First-principles data

revTPSS predicts that triclinic ReSTe [No. 2] (remark: doubtful: it includes the strain energy of another functional's geometry) has a ΔE_f of -0.32 eV per atom.

r2SCAN gives lead incorporated on the bismuth sublattice (PbBi) in a sheet of Bi2MgTe4 (1 in every 8 substituted) an a-axis length of 4.359 Å, a thickness d from the bottommost to the topmost atom of 10.95 Å, an average distance from the dopant site to its 6 nearest neighbors of 3.206 Å and a per-atom area change ΔA/A_0 of -0.297 %.

PBEsol gives orthorhombic Pd2Sr2Ba [No. 36] a Debye temperature derived from elastic moduli of 152.1 K.

PBEsol predicts that a neutral vacant strontium site (VSr) (site 2 of 2) in tetragonal BiSr8Sb5 [No. 82] (cell size N_atoms = 28) has a near-Fermi-level density of states (DOS, window half-width ≈ 0.4 eV) of 0.782 states/eV per atom.

LDA predicts that MgCdTe2 [C2/m] has a mean atomic volume of 26.0 A^3/atom.

PBEsol predicts that cubic AgScFr2Cl6 [No. 225] has a relative permittivity ε_r (electronic contribution, averaged over directions) of 3.725, a static refractive index n(0) averaged over directions of 1.930 and a birefringence (n_e − n_o) of 0.000.

r2SCAN gives MnCo2Ni2Pt3 [Cm] a calculated density of 13.89 g/cm³, an avg. NN distance r_NN of 2.560 Å, an a-axis length of 5.318 Å, a length of lattice vector b of 8.609 Å, a c-axis length of 5.240 Å and a β (conventional cell) of 119.3 °.

PBEsol predicts that orthorhombic Mo2HfO8 has a ΔE_f of -2.45 eV per atom.

r2SCAN gives a neutral O vacancy in HCuOF [P21/c] (32-atom cell, from the pure elements) a defect formation enthalpy ΔH_f of 3.69 eV.

HSE06 predicts that neutral magnesium on the tin site (MgSn) in tetragonal SnRh4Mg2Ge [No. 123] (cell size N_atoms = 32) has a near-Fermi-level density of states (DOS, window half-width ≈ 0.4 eV) of 0.166 states/eV per atom.

HSE06 predicts that hexagonal AlZr4C2Sb (11-20) [No. 187] (6.7 Å thick layer) has a workfunction of 3.31 eV.

HISS predicts that molybdenum incorporated on the tungsten sublattice (MoW) (site 1 of 2) in hexagonal Ir3Ru3W2 [No. 187] (1 in every 6 substituted) has a near-Fermi-level density of states (DOS, window half-width ≈ 0.4 eV) of 0.289 states/eV per atom.

PBEsol predicts that rhombohedral Pt3Rh (10-10) [No. 166] (7.9 Å thick layer) has a near-Fermi-level density of states (DOS, window half-width ≈ 0.2 eV) of 1.720 states/eV per atom.

PBEsol gives a neutral vacant potassium site (VK) (12-fold site) in trigonal BiK3As6Se12 [No. 147] (relative to the pure elements, supercell of 44 atoms) a defect formation enthalpy ΔH_f of 3.22 eV.

PBEsol predicts that rhombohedral In2Ti2N [No. 166] has a near-Fermi-level density of states (DOS, window half-width ≈ 0.2 eV) of 0.539 states/eV per atom.

r2SCAN predicts that tetragonal AlAg3Cu2Co2 [No. 99] (remark: doubtful) has a total magnetic moment per atom of 0.22 μB/atom.

r2SCAN+D3(BJ) gives α-Bi2Se3 an a-axis length of 4.142 Å and a c-axis length of 29.40 Å. As measured, it has a = 4.142, c = 28.64 Å (rhombohedral quintuple-layer structure, hexagonal cell, powder X-ray diffraction).

BEEF-vdW predicts that Ti6Al2PN [C2/m] has a ΔE_f of -0.75 eV per atom.

HSE06 predicts that trigonal Bi2BaO6 (11-20) [No. 162] (8.4 Å thick layer) has a calculated E_gap of 2.66 eV. When bulk Bi2BaO6 (PbSb2O6 type, P-31m) is measured, the band gap is 1.93 eV.

r2SCAN gives monoclinic TlBeBr3 (001) [No. 12] (16.3 Å thick layer) a surface energy of 0.05 J/m².

HSEsol gives orthorhombic InLiK2As2 (010) [No. 64] (7.8 Å thick layer) a calculated E_gap of 1.01 eV.

AM05 predicts that Ni4Te3SO4 [I4mm] (remark: doubtful: it includes the strain energy of another functional's geometry) has a mixing enthalpy with respect to P4/nmm NiTeO and P4/nmm NiSO of -6.348 meV/atom.

TM predicts that zinc incorporated on the gallium sublattice (ZnGa) in tetragonal AlGa4Ni [No. 140] (1 in every 16 substituted) (remark: doubtful) has a near-Fermi-level density of states (DOS, window half-width ≈ 0.4 eV) of 0.283 states/eV per atom.

r2SCAN predicts that the (110) surface of LiScPdSn [F-43m] (11.4 Å film) has a surface energy of 1.18 J/m².

LC-ωPBE gives gallium incorporated on the aluminum sublattice (GaAl) (site 1 of 2) in monoclinic Al3In2N5 [No. 5] (1 in every 9 substituted) a calculated maximum gap around the Fermi energy of 8.364 eV and a calculated electronic gap between occupied and empty levels of 8.364 eV.

evGW0@r2SCAN gives tetragonal SnCs2Br2Cl4 [No. 139] (remark: doubtful) a calculated maximum gap around the Fermi energy of 5.004 eV.

SOGGA predicts that a neutral vacant calcium site (VCa) (site 1 of 2) in tetragonal Ca8As5S [No. 82] (cell size N_atoms = 28) has a near-Fermi-level density of states (DOS, window half-width ≈ 0.4 eV) of 0.037 states/eV per atom.

OFR2 predicts that a neutral oxygen interstitial (O_i) in trigonal MnSrAsO6 [No. 149] (cell size N_atoms = 27) (remark: doubtful: the run may have ended in a false, metastable or unconverged electronic or spin state) has a near-Fermi-level density of states (DOS, window half-width ≈ 0.4 eV) of 0.325 states/eV per atom, a near-E_F spin polarization of 65.33 %, a net spin magnetic moment per cell of 7.219 μB and a maximum local spin moment of 2.439 μB.

MS-PBEl predicts that P substituting for Se (site 2 of 6) in In3AlSe6 [Cm] (1 in 18) (remark: doubtful: it includes the strain energy of another functional's geometry) has a substitution energy of 2.09 eV.

r2SCAN+rVV10 gives monoclinic Ga3Fe7 (110) [No. 12] (10.5 Å thick layer) a workfunction of 4.35 eV.

PBEsol gives Ca substituting for Ba (4-fold site) in Ba5SrMg4 [P4/mmm] (1 in 20) a near-Fermi-level density of states (DOS, window half-width ≈ 0.4 eV) of 1.066 states/eV per atom.

r2SCAN gives zirconium incorporated on the aluminum sublattice (ZrAl) in Rh2O3(II)-type Al2O3 (1 in every 16 substituted) a net spin magnetic moment per cell of 1 μB.